Task: estimate the DFT-HSE06 result for orthorhombic Cs₂MoO₄.
Answer: theoretical least direct gap 6.19 eV

Task: estimate the DFT-HSE06 result for BiNa₃ (Fm3̄m, #225).
Answer: theoretical least direct gap 0.18 eV
As measured, BiNa3 (6-layer polytype, P63/mmc) has a band gap of 0.07 eV (film, 3 layers, 4.5 K, scanning tunnelling spectroscopy).

Q: What does DFT-r2SCAN give for TlBa2AgTe4 (I-42m)?
A: The theoretical least direct gap is 0.77 eV.

Task: estimate the DFT-r2SCAN result for AsBa₃K₃P₂ (P6̄2m, #189).
Answer: theoretical least direct gap 0.98 eV

Q: What does DFT-HSE06 give for As₂K₂S₆Sn (P3̄, #147)?
A: The theoretical least direct gap is 2.10 eV.

Q: What does DFT-HSE06 give for BaCdHSb (P3m1, #156)?
A: The theoretical least direct gap is 1.73 eV.

Q: What does DFT-HSE06 give for CaN₂Sn (P6₃/mmc, #194)?
A: The theoretical least direct gap is 2.74 eV.
In the lab, CaN2Sn (R-3m) shows a band gap of 2.3 eV (UV-vis diffuse reflectance).

Task: estimate the DFT-HSE06 result for NbO₆Rb₂Ta (C2/m, #12).
Answer: theoretical least direct gap 4.81 eV